According to MACE-MPA-0 (machine-learned potential), Cu2VGaO4 (P-6m2) has a softest optical mode frequency at q = 0 (negative if unstable) of 29.96 1/cm.

According to MACE-MPA-0 (machine-learned potential), monoclinic Sn₃Se₄ (No. 12) has a softest optical mode frequency at q = 0 (negative if unstable) of 44.87 1/cm.

At the MACE-MPA-0 (machine-learned potential) level, tetragonal Ta₄RhSn (No. 97) shows a softest optical mode frequency at q = 0 (negative if unstable) of 36.76 1/cm.

At the MACE-MPA-0 (machine-learned potential) level, Cu2CaSiS3Se (Cm) shows a softest optical mode frequency at q = 0 (negative if unstable) of 64.69 1/cm.

According to PET-OMat-S (machine-learned potential), orthorhombic BaPd₂In₅ (No. 71) has a softest optical mode frequency at q = 0 (negative if unstable) of 44.76 1/cm.

At the optPBE-vdW level, S (I4/mmm) shows a softest optical mode frequency at q = 0 (negative if unstable) of 185.0 1/cm.

According to PBEsol, rhombohedral RuNi₂Si₄ (No. 166) has a softest optical mode frequency at q = 0 (negative if unstable) of 128.4 1/cm.

According to PBEsol, NaAlSi (P4/nmm) (-2% biaxial strain in the (001) plane) has a softest optical mode frequency at q = 0 (negative if unstable) of 110.5 1/cm.

According to AM05, tetragonal Au₆Si (No. 123) has a softest optical mode frequency at q = 0 (negative if unstable) of 54.12 1/cm.

According to PBEsol, Ca3Al3Ge2NbO14 (P321) has a softest optical mode frequency at q = 0 (negative if unstable) of 48.03 1/cm, an orientationally averaged electronic relative permittivity ε_r,∞ of 3.575, a direction-averaged n(0) of 1.891 and a n_e − n_o of 0.086.

According to EAM (force field), orthorhombic Ti₂Ag₃ (No. 63) has a softest optical mode frequency at q = 0 (negative if unstable) of 70.70 1/cm.

At the LDA level, monoclinic ScTaS₄ (No. 10) shows a softest optical mode frequency at q = 0 (negative if unstable) of -77.86 1/cm.

According to PET-OMat-S (machine-learned potential), tetragonal FePdN₂ (No. 122) has a softest optical mode frequency at q = 0 (negative if unstable) of -31.73 1/cm.

According to MACE-MPA-0 (machine-learned potential), monoclinic Na₂HgSiSSe₃ (No. 8) has a softest optical mode frequency at q = 0 (negative if unstable) of 37.71 1/cm.

According to PET-OMAD-S (machine-learned potential), tetragonal ordered Ge₀.₈₇₅Si₀.₁₂₅ (No. 115) has a softest optical mode frequency at q = 0 (negative if unstable) of 68.03 1/cm.

At the Stillinger-Weber (force field) level, Zn2Hg2STe3 (R3m) shows a softest optical mode frequency at q = 0 (negative if unstable) of 31.34 1/cm.

According to Stillinger-Weber (force field), rhombohedral Cd₃Hg₂STe₄ (No. 160) has a softest optical mode frequency at q = 0 (negative if unstable) of 26.76 1/cm.

When PbZr0.5Ti0.5O3 (alloy, P4mm) is measured, the refractive index is 2.54 (film, ellipsometry at 633 nm). When PbZr0.5Ti0.5O3 (perovskite, P4mm) is measured, the electronic permittivity is 5.64 (film, spectroscopic ellipsometry). According to PBEsol, orthorhombic PZT 50/50 (No. 25) (+1.5% biaxial strain in the (001) plane, other dimensions held) has a softest optical mode frequency at q = 0 (negative if unstable) of -69.48 1/cm, an orientationally averaged electronic relative permittivity ε_r,∞ of 6.440 and a direction-averaged n(0) of 2.538.

At the MACE-MPA-0 (machine-learned potential) level, tetragonal CoPt₁₂Rh₃ (No. 123) shows a softest optical mode frequency at q = 0 (negative if unstable) of 45.71 1/cm.

At the MACE-MPA-0 (machine-learned potential) level, trigonal Ta₃Si₅C₈ (No. 156) shows a softest optical mode frequency at q = 0 (negative if unstable) of 40.76 1/cm.

At the SevenNet-l3i5 (machine-learned potential) level, orthorhombic Co₅Ni₃Pt₂ (No. 38) shows a softest optical mode frequency at q = 0 (negative if unstable) of 45.60 1/cm.

At the r2SCAN level, 4H-germanium shows a softest optical mode frequency at q = 0 (negative if unstable) of 50.87 1/cm.

According to PBEsol, hexagonal BaHSeBr (No. 186) has a softest optical mode frequency at q = 0 (negative if unstable) of 34.49 1/cm.

According to PBEsol, MgAg2SiSe4 (I-42m) has a softest optical mode frequency at q = 0 (negative if unstable) of 33.56 1/cm.

According to MACE-MPA-0 (machine-learned potential), trigonal YSc₄InN₆ (No. 156) has a softest optical mode frequency at q = 0 (negative if unstable) of 79.31 1/cm.

At the SevenNet-0 (machine-learned potential) level, rhombohedral Ni₃PO₇ (No. 160) (remark: not the ground state; doubtful: it relaxed to a cell whose proportions differ from the given one's by over 8%) shows a softest optical mode frequency at q = 0 (negative if unstable) of -98.56 1/cm.

According to PET-MAD-S 1.6 (machine-learned potential), rhombohedral Zr₄InGaC₂ (No. 166) has a softest optical mode frequency at q = 0 (negative if unstable) of 52.04 1/cm.

According to PET-OMat-S (machine-learned potential), monoclinic Ag₂MgSnSe₂Te₂ (No. 5) has a softest optical mode frequency at q = 0 (negative if unstable) of 31.87 1/cm.

At the MACE-MPA-0 (machine-learned potential) level, cubic double perovskite barium zinc tungstate shows a softest optical mode frequency at q = 0 (negative if unstable) of 92.38 1/cm.

According to BEEF-vdW, ScZrRuIn (P4mm) has a softest optical mode frequency at q = 0 (negative if unstable) of 101.0 1/cm.

According to PET-MAD-S 1.6 (machine-learned potential), orthorhombic CaLaAuSSe₂ (No. 63) has a softest optical mode frequency at q = 0 (negative if unstable) of -43.80 1/cm.

At the PBEsol level, tetragonal RbNa₂AgO₂ (No. 139) shows a softest optical mode frequency at q = 0 (negative if unstable) of 65.95 1/cm.